DFT results

r2SCAN+rVV10 run on In2Al4N5As in P3m1 (remark: doubtful: it includes the strain energy of another functional's geometry) finished: E_form = -0.98 eV/atom
PET-MAD-S 1.6+D3(BJ) (machine-learned potential) run on Sn3S4Se2 in P-3m1, P-3m1 order with 17% unlike pairs finished: E_form = -0.54 eV/atom
PBE run on Ga5PAs4 in R3m (remark: doubtful: it includes the strain energy of another functional's geometry) finished: E_form = -0.34 eV/atom
PBEsol run on LaSc2F9 in Cmmm finished: E_form = -3.94 eV/atom
LDA run on GeSi2C2 in R3m (remark: doubtful: it includes the strain energy of another functional's geometry) finished: E_form = 0.58 eV/atom
PET-MAD-S 1.6 (machine-learned potential) run on K2SnBr6 in P21/c finished: E_form = -1.50 eV/atom [experiment: formation enthalpy -1214 kJ/mol (at 298 K, by solution calorimetry)]
PBE run on ZrTi3Si4 in Pm finished: E_form = -0.79 eV/atom
PBE run on GaNbCGe in R3m finished: E_form = 0.26 eV/atom
PBE run on Pb2TiNbO6 in P4/mmm finished: E_form = -2.13 eV/atom
PET-OMat-S (machine-learned potential) run on RuCoVSi6 in P3m1 finished: E_form = -0.27 eV/atom
PBE run on Sr2MgB2S6 in C2/m (remark: doubtful: it includes the strain energy of another functional's geometry) finished: E_form = -1.19 eV/atom
PBE run on BaPd2As2 in C2/m finished: E_form = -0.74 eV/atom
rev-vdW-DF2 run on AlBN2 in Pmm2 finished: E_form = -0.94 eV/atom
PBEsol run on MgAg2 in Fd-3m finished: E_form = -0.10 eV/atom
AM05 run on LaAuAl3 in I4mm finished: E_form = -0.62 eV/atom
MACE-MPA-0 (machine-learned potential) run on cubic Heusler Mn3Ge in Fm-3m finished: E_form = -0.09 eV/atom
rVV10 run on FeInGaO4 in R3m (remark: not the ground state; doubtful: it includes the strain energy of another functional's geometry) finished: E_form = -1.62 eV/atom
PBE run on V4MnB2Ge in I4/mcm finished: E_form = -0.56 eV/atom
r2SCAN run on L12-ordered Fe3Au finished: E_form = 0.09 eV/atom
PET-OMat-S+D3(BJ) (machine-learned potential) run on In3GaS4 in P3m1 finished: E_form = -0.61 eV/atom
PBE run on MnPt in P4/mmm (remark: doubtful) finished: E_form = -0.47 eV/atom
PBE run on NaW2O4 in Fd-3m (remark: doubtful: it includes the strain energy of another functional's geometry) finished: E_form = -1.40 eV/atom
PBE+U run on PbFeCO4 in Cmce finished: E_form = -1.65 eV/atom
PET-OMat-S+D3(BJ) (machine-learned potential) run on WMoS2Se2 in P-6m2 finished: E_form = -0.78 eV/atom
PET-OMAD-S (machine-learned potential) run on TiNbSi4 in F222 finished: E_form = -0.67 eV/atom
PBEsol run on Li2TaNbP2F2 in P-6m2 finished: E_form = -1.10 eV/atom
PBE+D3(BJ) run on Li3NO4 in Pnma (remark: doubtful: it includes the strain energy of another functional's geometry) finished: E_form = -1.29 eV/atom
PBE+U run on Rb4VO4 in P-1 finished: E_form = -1.96 eV/atom
PBE run on TaNbAsSb in Pc finished: E_form = -0.26 eV/atom
PBEsol run on Pb2ZrNbO6 in P4/mmm finished: E_form = -2.27 eV/atom
PBEsol run on CsLiTaNbO6 in R3m finished: E_form = -2.53 eV/atom
r2SCAN+rVV10 run on lutetium tantalate in Pc finished: E_form = -3.56 eV/atom